First-principles data

Compound; Space group; System; Method; Remark; Volume [Å³ per atom]; experiment
rhombohedral Ti3NbC2N2; R-3m; 6 GPa; GGA-PBEsol; -; 9.7; -
trigonal Hf2PdNi3Al2; P3m1; uniaxial strain ∥ [11-20]: -0.5%; r²SCAN; -; 14.8; -
C14 TiCr2; P63/mmc; at 9 GPa; PET-MAD-S 1.6 (machine-learned potential); -; 12.7; TiCr2 (P63/mmc) at ambient pressure: volume 14.05 Å³/atom (diffraction)
tetragonal SrPd2SnP; I4mm; +2.4% biaxial strain parallel to (001); r²SCAN; -; 21.1; -
V4W; R-3m; at 3 GPa; GGA-PBEsol; -; 13.3; -
Zr2CrIr2CuGa2; P-4m2; -; MACE-MPA-0 (machine-learned potential); -; 15.9; -
C4H6; C2/m; -2.25% biaxial strain in the (001) plane; r²SCAN+D3(BJ); doubtful; 8.5; -
L21 Ni2CuSn; -; 4 GPa; OFR2; -; 12.5; Ni2CuSn (Fm-3m) at ambient pressure: volume 13.05 Å³/atom (diffraction)
orthorhombic BaTiO3 (barium titanate); Amm2; -; HSE; -; 12.9; volume 12.85 Å³/atom (diffraction)
orthorhombic Na2SiSe3; Cmc21; -; SevenNet-0 (machine-learned potential); -; 28.8; -
monoclinic Hg3SeTe2; Cc; -; r²SCAN; -; 33.5; -
tetragonal Sc4Pd4SnPb; P4/mbm; -; GGA-PBEsol; -; 18.8; -